Simulation summary

| compound | symmetry | system | measured | theory | remark | result |
|---|---|---|---|---|---|---|
| orthorhombic BC$_2$As | Pmm2, no. 25 | +1% (100) biaxial strain | - | PBEsol | - | unit cell dimension a 2.922 Å; unit-cell parameter b 2.968 Å; lattice parameter c 4.304 Å; ρ 4.883 g/cm^3; mean NN distance 1.763 Å; shortest center-to-vertex distance in the B coordination polyhedron 1.700 Å |
| orthorhombic ZrMoO$_5$ | Pmn2$_1$, no. 31 | - | - | PBEsol | - | atomic volume 14 Å³ per atom |
| beta-FeB | Pnma | - | ordered moment = 1.1 μB (for Fe, 4 K, magnetisation) | r2SCAN | - | electronic density of states near the Fermi level (within about 0.2 eV) 0.568 states/eV per atom; spin polarization near E$_F$ -43.20 %; largest atomic spin magnetic moment 2.086 Bohr magnetons |
| rhombohedral In$_4$P$_2$AsSb | R3m, no. 160 | - | - | r2SCAN | - | lowest zone-center optical phonon frequency (negative if imaginary) 32.55 cm-1 |
| orthorhombic InGaAlSb$_3$ | Imm2, no. 44 | uniaxial strain ε = +1% along [001] | - | PET-MAD-S 1.6 (machine-learned potential) | - | atomic volume 31 Å³ per atom |
| Sr2HfZrO6 | P4/mcc | - | - | r2SCAN+rVV10 | doubtful: it includes the strain energy of another functional's geometry | ΔE relative to the I4/m configuration 0.268 meV atom⁻¹ |
| Al2PAs | R3m | -0.5% uniaxial strain along [1-100] | - | PBEsol | - | static ε$_r$ 11 |
| WVS2Te2 | - | sheet | - | r2SCAN | - | net magnetization 0.1 Bohr magnetons per atom |
| HfTi3O8 | P2/c | P2/c order with 50% unlike pairs | - | PBE | doubtful: it includes the strain energy of another functional's geometry | ΔE relative to the C222 configuration 1.443 meV atom⁻¹ |
| monoclinic CuCd$_2$Al | Pm, no. 6 | - | - | PBEsol | - | atomic volume 18 Å³ per atom |
| monoclinic Ta$_2$W$_3$VC$_6$ | Cm, no. 8 | -2% (010) biaxial strain | - | r2SCAN | - | atomic volume 10 Å³ per atom |
| AlB7As8 | Imm2 | - | - | PBE+D3(BJ) | doubtful: the gap is so narrow that the bands may be inverted | average electron effective mass 0.29 m₀ |
| RhPtAl2 | P4/mmm | - | - | SevenNet-l3i5 (machine-learned potential) | without LO-TO splitting | highest phonon wavenumber at q = 0 (without LO–TO splitting) 382 cm-1 |
| Pb2SSe | R-3m | - | - | LDA | - | formation energy -0.6 eV atom⁻¹ |
| cubic RuO$_2$ | Pa$\bar{3}$, no. 205 | - | - | r2SCAN | - | electronic density of states near the Fermi level (within about 0.4 eV) 0.463 states/eV per atom |
| rhombohedral SrAl$_2$TiO$_6$ | R32, no. 155 | at 1.5 GPa | - | r2SCAN | - | calculated minimum direct band gap 2.196 eV |
| rhombohedral RuIr$_3$O$_8$ | R$\bar{3}$, no. 148 | +1% (11$\bar{2}$0) biaxial strain | - | MACE-MPA-0 (machine-learned potential) | - | atomic volume 10 Å³ per atom |
| orthorhombic TaNb$_3$S$_8$ | Cmmm, no. 65 | - | - | r2SCAN | - | atomic volume 20 Å³ per atom |
| LaTe$_3$ | - | 2D sheet, +1% in-plane biaxial strain | - | PBEsol | - | electron work function 5.3 eV |
| rutile VO$_2$ | P4$_2$/mnm, no. 136 | +2.4% (001) biaxial strain | - | revTPSS | - | net magnetization 0.3 Bohr magnetons per atom |
| rhombohedral Mg$_2$Zn$_3$O$_5$ | R$\bar{3}$m, no. 166 | uniaxial strain ε = +2% along [11$\bar{2}$0] | - | PBE | - | atomic volume 10 Å³ per atom |
| Ta2AsP | Imm2 | -1.5% biaxial strain in the (001) plane | - | LDA | - | calculated bandgap 0.0 eV |
| Ba2YNbO6 | Fm-3m | -1.5% uniaxial strain along [111] | - | PBEsol | doubtful | hole effective mass m$_h$* harmonically averaged over directions 1.413 m₀ |
| monoclinic InGa$_7$Se$_4$S$_4$ | Cm, no. 8 | uniaxial strain ε = -1% along [010] | - | PBE+D3(BJ) | - | average Poisson strain 0.197 % |
| monoclinic MgZnSi$_2$N$_4$ | P2$_1$, no. 4 | - | - | PBE0@PBE | - | calculated minimum direct band gap 6.230 eV |
| cubic LiRhCuBi | F$\bar{4}$3m, no. 216 | - | - | PET-OMAD-S (machine-learned potential) | - | C$_{11}$ 89.71 GPa; C$_{12}$ 106.5 GPa; C$_{44}$ 28.82 GPa |
| rhombohedral GaAlN$_2$ | R3m, no. 160 | - | - | PBEsol+D3(BJ) | - | atomic volume 11 Å³ per atom |
| orthorhombic SnPbO$_3$ | Amm2, no. 38 | -3.6% biaxial strain parallel to (001), zero out-of-plane strain | - | LDA | doubtful | elastic strain energy 45.62 meV atom⁻¹ |
| ZnInGe | F-43m | - | - | PBE | without LO-TO splitting | highest phonon wavenumber at q = 0 (without LO–TO splitting) 128 cm-1 |
| InAlO3 | P63/mmc | on the lattice of InGaO3 | - | GW (G0W0 from PBE) | - | calculated bandgap 3.1 eV |
| orthorhombic Mn$_2$FePtNi$_{12}$ | Pmmm, no. 47 | +2% biaxial strain parallel to (010), zero out-of-plane strain | - | PBEsol | - | mean NN distance 2.500 Å; shortest center-to-vertex distance in the Fe coordination polyhedron 2.475 Å; distance from Fe to its farthest first-shell neighbor 2.537 Å |
| orthorhombic Ru$_2$Br$_3$I$_3$ | Amm2, no. 38 | -0.8% (100) biaxial strain | - | PBE+D3(BJ) | - | distance from Br to its farthest first-shell neighbor 2.551 Å; strain component in the direction normal to (100) 0.217 % |